| compound | space group | method | heat of formation [eV atom⁻¹] | measured |
|---|---|---|---|---|
| dithallium telluride (Tl₂Te) | C2/c, monoclinic | HSE06, corrected for spin-orbit coupling | -0.28 | formation enthalpy = -19.2 kcal/mol (298 K) |
| L21 Co₂FeSi | - | BEEF-vdW | -0.35 | formation enthalpy = -154 kJ/mol, or -0.398 eV/atom (powder, 298 K, high-temperature direct synthesis calorimetry) |
| Heusler Mn2VGa | Fm-3m | MS2 | -0.34 | - |
| CdI2-type magnesium iodide | - | PBE0 | -1.22 | formation enthalpy = -86.8 kcal/mol (298 K) |
| RbSb | P2₁2₁2₁, orthorhombic | rVV10 | -0.46 | formation enthalpy = -0.5182 eV/atom (298.15 K, National Bureau of Standards selected value) |
| YSi2 | P6/mmm | SCAN | -0.51 | - |
| Cs₂MgGe₃Se₈ | P2₁2₁2₁, orthorhombic | r²SCAN0 | -0.91 | - |
| osmium sesquisilicide (Os₂Si₃) | Pbcn, orthorhombic | r²SCAN+D4 | -0.47 | formation enthalpy = -49.5 kcal/mol (298 K) |
| iron(II) aluminate spinel | - | PET-OMATPES (a learned potential that was trained on r²SCAN), at its own relaxed structure and not DFT's | -2.73 | formation enthalpy = -1966.5 kJ/mol |
| BaGa₂Ge₂O₈ | P2₁/c, monoclinic | BLYP | -2.06 | - |
| InPS₄ | I4̄, tetragonal | HSEsol | -0.47 | - |
| danburite (CaSi₂B₂O₈) | - | HSEsol | -2.97 | - |